At the r2SCAN+rVV10 level, PbF4 in I41/amd shows a density of 7.30 g/cm³ and a cohesive energy of 3.44 eV/atom. Measurements on PbF4 (I4/mmm) find a cohesive energy of 3.02 eV per atom (heats of formation). Measurements on PbF4 (tetragonal, I4/mmm) find a density of 6.7 g/cm³ (298 K).
According to r2SCAN meta-GGA, CaO has a density of 3.38 g/cm³, an energy above competing phases of -965 meV/atom and a cohesive energy of 5.68 eV/atom. As measured, it has a density of 3.32 g/cm³ (293 K, approximate) and a cohesive energy of 257 kcal/mol.
According to r2SCAN meta-GGA, GdU4N5 in P21/m has a volume of 15 Å³ per atom.
According to r2SCAN meta-GGA, V2CrIr4Zn in P4/mmm has a largest atomic moment of 2.80 μB, a magnetisation of 0.00 T, a size of the spin polarisation at Fermi level of 0.0 % and a lead of parallel spins over the best other order of -36 meV per magnetic atom.
According to r2SCAN meta-GGA, HgOs3O9 in P6/mmm has a density of 8.90 g/cm³, a cohesive energy of 4.88 eV/atom and a states at Fermi level of 0.417 per eV per atom.
According to r2SCANh, Na2HgO2 in Fddd has a calculated band gap of 3.4 eV.
At the r2SCAN meta-GGA level, Zr4FeNi in I422 shows a density of 7.11 g/cm³, an energy above competing phases of 71 meV/atom, a cohesive energy of 5.48 eV/atom and a states at Fermi level of 0.94 per eV per atom.
According to r2SCAN+rVV10, Tl2ZnBr4 in P21/m has a magnetic moment of 0.0 μB per atom.
At the r2SCAN+rVV10 level, Ba2PtOsN2 in P-3m1 shows a density of 7.30 g/cm³, an energy above competing phases of 113 meV/atom and a cohesive energy of 5.40 eV/atom.
According to r2SCAN meta-GGA, SrIr2PtIn4 in P4/mmm has a density of 10.47 g/cm³, an energy above competing phases of 11 meV/atom, a cohesive energy of 4.40 eV/atom and a states at Fermi level of 0.49 per eV per atom.
According to r2SCAN+U+rVV10, TiOI in Pmmn has a volume of 22 Å³ per atom.
According to r2SCAN+rVV10, BaSn2S5 in P1 has a magnetic moment of 0.0 μB per atom.
At the r2SCAN+rVV10 level, K2CuBi in Cmcm shows a density of 4.39 g/cm³, an energy above competing phases of 85 meV/atom and a cohesive energy of 2.42 eV/atom.
At the r2SCAN+U level, Na2MnF5 in P4/mcc shows a density of 2.63 g/cm³.
According to r2SCAN meta-GGA, ZnBe4O5 in Cmc21 has a density of 3.92 g/cm³, an energy above competing phases of 43 meV/atom and a cohesive energy of 5.75 eV/atom.
According to r2SCAN meta-GGA, Na3ScF6 in P21/c has a density of 2.93 g/cm³ and a cohesive energy of 4.77 eV/atom. Experimentally, Na3ScF6 (P21/c) has a density of 2.87 g/cm³ (β, X-ray density, X-ray diffraction).
At the r2SCAN meta-GGA level, Cs3Sb3O8 in P-3m1 shows a formation energy of -1.5 eV per atom.
According to r2SCAN+U, K2MoF5 in P4/mmm has a lead of parallel spins with both orders on one structure of -31.8 meV per magnetic atom, a change of the lead of parallel spins for each 1% more volume of 0.43 meV per magnetic atom, an excess volume of parallel spins over the opposed order of 0.23 %, a size of the moments with parallel spins over that in the opposed order of 1.00, a share of the antiparallel order's lead that 1% more volume takes away of 1.3 % and a lead of the antiparallel order, with both orders on one structure of 32 meV per magnetic atom.
According to r2SCAN meta-GGA, CdNiCrO4 in Imma has a density of 6.09 g/cm³, an energy above competing phases of 24 meV/atom, a cohesive energy of 4.57 eV/atom and a states at Fermi level of 0.41 per eV per atom.
At the r2SCAN+U level, Ho2CoPa4O14 in P42/mnm shows a shear modulus of 51 GPa and a Young's modulus of 137 GPa.
At the r2SCAN meta-GGA level, Zr2V3Ir in P63/mmc shows a magnetic moment of 0.0 μB per atom.
At the r2SCAN meta-GGA level, Sr3FeRuO7 in I4mm shows a formation energy of -2.3 eV per atom.
According to HSE06 hybrid DFT, B8 MgTe has a density of 4.60 g/cm³ and an energy above competing phases of 325 meV/atom. When MgTe (phase not stated) is measured, the density is 3.86 g/cm³.
At the HSE06+D3 level, PbFCl-type PbIF shows a volume of 25 Å³ per atom. Experiment gives PbIF (P4/nmm) a volume of 26.33 Å³/atom (293 K, diffraction).